Simulation summary

Formula & Space group & experimental value & Method & Remark & Result \\
\hline
cobalt monoboride & Pnma & a = 5.247, b = 3.045, c = 3.954 Å (Guinier powder XRD, on the paper's own axes) & optB88-vdW & - & unit-cell parameter a 5.199 angstrom; b 3.062 angstrom; unit-cell parameter c 3.908 angstrom \\
Li2In2SiSe6 & Cc & a = 12.621, b = 7.379, c = 12.58 Å (single crystal, 296 K, single-crystal diffraction, on the paper's own axes) & revPBE+D3 & - & unit-cell parameter a 12.503 angstrom; b 7.144 angstrom; unit-cell parameter c 12.493 angstrom; β angle 110.58 degrees \\
K3CdB5O10 & P21/c & - & DFT (PBEsol) & it relaxed far from the starting structure & unit-cell parameter a 7.561 angstrom; b 19.304 angstrom; unit-cell parameter c 8.430 angstrom; β angle 118.49 degrees \\
lead tetraborate & Pmn21 & a = 10.86, b = 4.463, c = 4.251 Å (293 K, diffraction, on the paper's own axes) & LAK & - & unit-cell parameter a 10.927 angstrom; b 4.493 angstrom; unit-cell parameter c 4.280 angstrom \\
NH6AsO4 & I-42d & a = 7.699, c = 7.729 Å (tetragonal KDP type, 298 K) & r2SCAN0 & - & unit-cell parameter a 7.533 angstrom; unit-cell parameter c 7.821 angstrom \\
inverse spinel magnesium ferrite & Imma & - & BLYP & - & unit-cell parameter a 5.978 angstrom; b 6.046 angstrom; unit-cell parameter c 8.407 angstrom \\
rubidium iron molybdate & P-3m1 & a = 5.69, c = 7.48 Å & HSEsol & - & unit-cell parameter a 5.656 angstrom; unit-cell parameter c 7.457 angstrom \\
tetragonal potassium hydrogen difluoride & - & a = 5.681, c = 6.824 Å (tetragonal) & HSEsol & - & unit-cell parameter a 5.595 angstrom; unit-cell parameter c 6.719 angstrom \\
A15 V3Sn & Pm-3n & a = 4.931 Å (diffraction) & BEEF-vdW & - & unit-cell parameter a 4.968 angstrom \\
rock-salt gadolinium nitride & - & a = 4.986 Å (298 K) & HSEsol & - & unit-cell parameter a 4.939 angstrom \\
rock-salt EuTe & Fm-3m & a = 6.603 Å (NaCl type) & rVV10 & - & unit-cell parameter a 6.536 angstrom \\
Ti5Ge3 (titanium germanide) & P63/mcm & a = 7.537, c = 5.223 Å (Mn5Si3 type, X-ray diffraction) & optB86b-vdW & - & unit-cell parameter a 7.534 angstrom; unit-cell parameter c 5.172 angstrom \\
chalcopyrite ZnSnAs2 & I-42d & a = 5.851, c = 11.704 Å (chalcopyrite, 298 K) & vdW-DF-cx & - & unit-cell parameter a 5.853 angstrom; unit-cell parameter c 11.766 angstrom \\
Li2TiGeO5 & P4/nmm & a = 6.611, c = 4.437 Å (X-ray powder diffraction) & r2SCAN+D4 & - & unit-cell parameter a 6.595 angstrom; unit-cell parameter c 4.403 angstrom \\
In4(P2S6)3 & P21/c & - & BEEF-vdW & - & unit-cell parameter a 7.278 angstrom; b 10.733 angstrom; unit-cell parameter c 18.659 angstrom; β angle 106.99 degrees \\
strontium hexaferrite (SrFe12O19) & - & a = 5.885 Å (magnetoplumbite) & RPBE & - & unit-cell parameter a 5.933 angstrom; unit-cell parameter c 23.461 angstrom \\
aragonite-type strontium carbonate & - & a = 5.11 Å (oP20, on the paper's own axes) & revTPSS & - & unit-cell parameter a 6.030 angstrom; b 5.125 angstrom; unit-cell parameter c 8.458 angstrom \\
Ag2MoI4O14 & C2/c & - & HSE06+D3 & - & unit-cell parameter a 12.433 angstrom; b 5.667 angstrom; unit-cell parameter c 17.380 angstrom; β angle 99.54 degrees \\
B20 RuGe & P213 & a = 4.846 Å (FeSi type, x-ray diffraction) & optB86b-vdW & - & unit-cell parameter a 4.862 angstrom \\
manganese germanium diphosphide chalcopyrite & - & - & optB86b-vdW & - & unit-cell parameter a 5.515 angstrom; unit-cell parameter c 10.498 angstrom \\
huntite-type gadolinium iron borate & - & a = 9.52, c = 7.544 Å (trigonal huntite type, single crystal, 293 K, hexagonal setting, single-crystal X-ray diffraction) & vdW-DF3-opt2 & - & unit-cell parameter a 9.598 angstrom; unit-cell parameter c 7.575 angstrom \\
B2 HfCo & Pm-3m & a = 3.165 Å (primitive cubic, powder, mechanically alloyed) & revPBE+D3 & - & unit-cell parameter a 3.129 angstrom \\
rock-salt zirconium carbide & - & a = 4.698 Å (face-centred cubic) & LAK & - & unit-cell parameter a 4.746 angstrom \\
hexagonal Laves phase CaMg2 & - & a = 6.232, c = 10.12 Å (MgZn2 type (C14)) & DFT (PBE) & - & unit-cell parameter a 6.237 angstrom; unit-cell parameter c 10.084 angstrom \\